Crystal, Space group, Case, Functional, Volume [Å³/atom], lab value
TaLa2NaO6, "P2_1/c, monoclinic", -, DFT-PBEsol, 13.7, -
TaK2SbO6, "P4/mmm, tetragonal", -, DFT-PBE, 13.0, -
C11b CuHf2, -, "biaxial ε∥ = -1.6%, (001) plane", DFT-PBEsol, 17.8, unstrained CuHf2 (I4/mmm): volume 18.64 Å³/atom (diffraction)
MnS, Fm-3m, -, DFT-PBE, 16.4, MnS (F-43m): volume 21.95 Å³/atom (diffraction)
L12 SnPd3, "Pm-3m, cubic", -, PET-OMat-S (machine-learned potential), 16.5, volume 15.71 Å³/atom (diffraction)
aluminium fluoride, "Pm-3m, cubic", "biaxial ε∥ = -2%, (001) plane", DFT (LDA), 11.0, unstrained AlF3 (R-3c): volume 10.90 Å³/atom (diffraction)
Ta2RhCoAl4, R-3m, at 12 GPa, DFT-PBE, 14.0, -
TlInP2, R3m, +2% biaxial strain in the (11-20) plane, DFT-r2SCAN, 27.4, -
lithium hafnate, "C2/m, monoclinic", "biaxial ε∥ = +1%, (001) plane", DFT (LDA), 10.3, -
W2MoO9, P4/mmm, at 8 GPa, DFT-PBEsol, 13.3, -
TiNbRu4Al2, P4/mmm, +1% biaxial strain in the (001) plane, vdW-DF, 15.2, -
Ge2SiC, "P-4m2, tetragonal", "biaxial ε∥ = +1%, (001) plane", PET-MAD-S 1.6 (machine-learned potential), 16.6, -
In2PBr, "R3m, rhombohedral", -, PET-OMAD-S+D3(BJ) (machine-learned potential), 29.9, -
ZrTiO4, Cmmm, -1.5% uniaxial strain along [001], PET-MAD-S 1.6+D3(BJ) (machine-learned potential), 11.5, -
Al5V2, "P4/mbm, tetragonal", "biaxial ε∥ = +1%, (001) plane", DFT-PBEsol, 15.7, -
ZrAg2BaTe4, "Cmm2, orthorhombic", at p = 1 GPa, vdW-DF-C09, 30.8, -